- MgO: GGA-PBEsol bulk modulus B 159 GPa [expt.: bulk modulus = 163 GPa (periclase)]
- AuInAl in F-43m: SevenNet-0 (machine-learned potential) bulk modulus B 76 GPa
- ordered Mg0.5Cd0.5Al2O4 in F-43m: r²SCAN bulk modulus B 202 GPa
- Sr2ZnTeO6 in C2/m: SevenNet-0+D3(BJ) (machine-learned potential) bulk modulus B 122 GPa
- RuCo3GeSi3 in R3: PET-OMat-S (machine-learned potential) bulk modulus B 196 GPa
- CuSe3 in P4/mmm: GGA-PBEsol bulk modulus B 47 GPa
- BN in P-6m2: GFN1-xTB (tight binding) bulk modulus B 126 GPa [expt.: BN (zinc blende, F-43m): bulk modulus = 400 GPa (300 K, adiabatic, derived from elastic constants)]
- Li in Im-3m, started as I-43d: PET-OMat-S (machine-learned potential) bulk modulus B 13 GPa [expt.: bulk modulus = 11.6 GPa (bcc, 298 K)]
- Mg4HfSiO8 in F-43m: r²SCAN bulk modulus B 163 GPa
- Ba2ZrSnO6 in P4/mmm: MACE-MPA-0+D3(BJ) (machine-learned potential) bulk modulus B 144 GPa
- Sn3SSe2 in P-3m1: MACE-MPA-0 (machine-learned potential) bulk modulus B 50 GPa
- ordered Hf0.25Zr0.5Ti0.25Se2 in P-4m2: SevenNet-0 (machine-learned potential) bulk modulus B 98 GPa
- isoferroplatinum (Pt3Fe): GGA-PBEsol (remark: not the ground state) bulk modulus B 255 GPa
- TaGe in P6_3/mmc: revPBE bulk modulus B 110 GPa
- WVC2 in Pmm2: PET-OMat-S (machine-learned potential) bulk modulus B 337 GPa
- W3CP2 in R32: GGA-PBEsol bulk modulus B 293 GPa
- InAlO3 in R3c: GGA-PBEsol bulk modulus B 181 GPa
- ordered MgS0.25Se0.5Te0.25 in Cm: PET-OMAD-S (machine-learned potential) bulk modulus B 44 GPa
- PtCo2NiB4 in Pm: MACE-MPA-0 (machine-learned potential) bulk modulus B 279 GPa
- MnFe2PtNi8 in P4mm: PET-OMat-S (machine-learned potential) bulk modulus B 126 GPa
- Mg4ZrSnSi2N8 in P1: PET-OMat-S (machine-learned potential) bulk modulus B 139 GPa
- HfZr2O6 in Immm: GGA-PBE bulk modulus B 240 GPa
- PtCuAl in P3m1: PET-OMat-S (machine-learned potential) bulk modulus B 144 GPa
- VNbN2 in P3m1: MACE-MPA-0 (machine-learned potential) (remark: doubtful: it relaxed to a cell whose proportions differ from the given one's by over 8%) bulk modulus B 177 GPa
- AlN, same cell size and shape as GaN: revPBE+D3(BJ) bulk modulus B 119 GPa [expt.: unstrained AlN (wurtzite, P63mc): bulk modulus = 211 GPa]
- ordered YSc0.5In0.5N2 in C2/m: PET-MAD-S 1.6+D3(BJ) (machine-learned potential) bulk modulus B 174 GPa
- PbCaFe2O6 in P4/mmm: SevenNet-l3i5 (machine-learned potential) bulk modulus B 115 GPa
- LuAl2GaO6 in R3: MACE-MPA-0 (machine-learned potential) bulk modulus B 192 GPa
- fluorite-type HgF2, same cell size and shape as CdF2: GGA-PBE bulk modulus B 131 GPa [expt.: HgF2 (Fm-3m): bulk modulus = 94.4 GPa (powder, high-pressure X-ray diffraction)]
- ordered Sn0.125Si0.875C in R3m: PET-OMAD-S (machine-learned potential) bulk modulus B 199 GPa
- AgAlTe2 in R3m: MACE-MPA-0 (machine-learned potential) bulk modulus B 35 GPa
- NaMgF3 in Pnma: GGA-PBEsol bulk modulus B 72 GPa [expt.: bulk modulus = 75.6 GPa (single crystal, Brillouin scattering)]